Calculations on Br8Ga2NaU (P2/m, No. 10) with HSE06 yield a calculated band gap of 0.24 eV. With r²SCAN+rVV10, we obtain for C5H5ClN2 (P2_1/c, No. 14) a calculated band gap of 3.15 eV. Calculations on double perovskite Ba2MnWO6 (Fm-3m) with HSE06 yield a calculated band gap of 3.28 eV. With HSE06, we obtain for Mg2Rh5SbSi2 (P4/mbm, No. 127) a calculated band gap of 0.00 eV. Calculations on lanthanum monosilicide (LaSi) (Cmcm, No. 63) with r2SCAN yield a calculated band gap of 0.00 eV. When LaSi (Pnma) is measured, the band gap is 0 eV (a metal, no gap). Calculations on Ba2LaO6Ta (Fm-3m, No. 225) with HSE06 yield a calculated band gap of 4.97 eV. With HSE06, we obtain for CaCl6Na4 (Cmcm, No. 63) a calculated band gap of 6.41 eV. With HSE06, we obtain for CdCr4Se8 (F-43m) a calculated band gap of 0.00 eV.